Within SevenNet-l3i5+D3(BJ) (machine-learned potential), InSiTe3 (P-31m) (+1% biaxial strain in the (0001) plane, other dimensions held) is found to have a total energy per atom referenced to zero strain of 1.507 meV per atom and a mean in-plane normal stress in the tension-positive convention of 0.773 GPa.

Within r²SCAN, Ti$_{2}$MnIr$_{2}$PdIn$_{2}$ (P$\bar{4}$m2) (at the lattice parameters of Ti$_{2}$MnIr$_{2}$PdAl$_{2}$) is found to have a nearest-neighbor distance averaged over all atoms of 2.599 Å and a mean In-site bond distance (CN = 14) of 2.798 Å.

Within HSE, Zr6RuO (P-1) is found to have a formation energy from the elements of -0.90 eV per atom.

Within GGA-PBEsol, Cd$_{4}$S$_{2}$SeTe (P3m1) is found to have a mean atomic volume of 27.9 Å3/atom.

Mg3 N4 Pb1 Sr1 (#2) (P1 site ordering, fraction of unlike pairs = 27%) was studied in r²SCAN (remark: doubtful: a label or description may not fit the structure that was computed), where its total energy minus that of the Cm configuration in which 46% of pairs are unlike equals -8.394 meV per atom.

SnGe$_{3}$Se$_{3}$Te (Amm2) was studied in DFT-LDA (remark: without LO-TO splitting), where its highest-frequency Γ mode without LO–TO splitting equals 187 1/cm.

NbIrGa$_{5}$ (P4/mmm) (at the lattice parameters of ZrIrGa$_{5}$) was studied in r²SCAN, where its nearest-neighbor distance averaged over all atoms equals 2.632 Å and its mean Nb-site bond distance (CN = 14) equals 2.963 Å.

Gd$_{2}$PdAl$_{4}$Si$_{2}$ (I4/mmm) was studied in PBEsol+SOC, where its electronic DOS in a window of about ±0.2 eV centered on the Fermi energy equals 0.426 states/eV per atom, its maximum local spin moment equals 6.750 Bohr magnetons and its max. abs. orbital moment on a single atom equals 0.068 Bohr magnetons.

Within DFT-LDA, Fe$_{2}$CoNi (P$\bar{6}$m2) is found to have an electronic DOS in a window of about ±0.2 eV centered on the Fermi energy of 1.649 states/eV per atom, an average band velocity magnitude at E$_{F}$ of 2.109 10⁵ m/s, a spin polarisation of the electronic states near the Fermi level of 14.26 % and a maximum local spin moment of 1.888 Bohr magnetons.

Within MACE-MPA-0 (machine-learned potential), Ta$_{4}$VCr$_{5}$ (P4/mmm) is found to have a bulk modulus K of 238 GPa.

Within SOGGA, In2Ga3Al3As8 (P3m1) is found to have a calculated electronic band gap of 0.29 eV.

C$_{9}$H$_{7}$Sb$_{3}$ (P$\bar{1}$) was studied in rVV10, where its mean atomic volume equals 13.0 Å3/atom.

GaBN$_{2}$ (R3m) was studied in PET-OMAD-S (machine-learned potential) (remark: without LO-TO splitting), where its highest-frequency Γ mode without LO–TO splitting equals 1057 1/cm.

Within r2SCAN+D3(BJ)-ATM, Sc$_{3}$In$_{2}$Al$_{2}$N$_{7}$ (R3m) is found to have a formation energy from the elements of -1.29 eV per atom.

CoGe (F-43m) was studied in PET-OMat-S (machine-learned potential), where its ΔE relative to C2/m equals 697.7 meV per atom.

Within PET-MAD-S 1.6 (machine-learned potential), Ag2BeS4Sn (I-42m, tetragonal) is found to have a bulk modulus K of 61 GPa.

Within SevenNet-l3i5+D3(BJ) (machine-learned potential), C$_{3}$H$_{5}$AuIN (P2$_{1}$/m) (remark: doubtful: it relaxed to a cell whose proportions differ from the given one's by over 8%) is found to have a frequency of the lowest Γ-point optical mode (negative values denote imaginary frequencies) of -65.02 1/cm.

Within r²SCAN, IrCo$_{2}$PtSi$_{4}$ (Pmmm) is found to have a calculated electronic band gap of 0.00 eV.

Within GGA-PBEsol, Mo$_{2}$CoAg (Pmm2) is found to have a mean atomic volume of 14.1 Å3/atom.

Within MACE-MPA-0 (machine-learned potential), Sc2CuO4 (I4/mmm) is found to have a mean atomic volume of 10.9 Å3/atom.

Fe3Ni (Cmmm) was studied in GGA-PBEsol, where its mean atomic volume equals 10.9 Å3/atom.

stannite Cu$_{2}$ZnGeSe$_{4}$ was studied in r²SCAN, where its formation energy from the elements equals -0.43 eV per atom.

Within r²SCAN, V$_{2}$GaC MAX phase (uniaxially strained by -0.5% along [1$\bar{1}$00]) is found to have a c-axis lattice parameter of 12.81 Å, a mass density of 6.489 g cm⁻³, a nearest-neighbor distance averaged over all atoms of 2.177 Å, a shortest Ga nearest-neighbour distance of 2.691 Å, a first-shell Ga bond distance (max.) of 2.919 Å and an average strain perpendicular to the loading direction of 0.111 %. As measured, unstrained V2GaC (P63/mmc) has a = 2.937, c = 12.875 Å (295 K, powder XRD) and a density of 6.39 g/cm³ (theoretical density from lattice parameters).

Within r²SCAN, vacancy-ordered double perovskite K$_{2}$OsBr$_{6}$ is found to have an electronic DOS in a window of about ±0.2 eV centered on the Fermi energy of 0.582 states/eV per atom, a spin polarisation of the electronic states near the Fermi level of -100 % and a maximum local spin moment of 1.519 Bohr magnetons.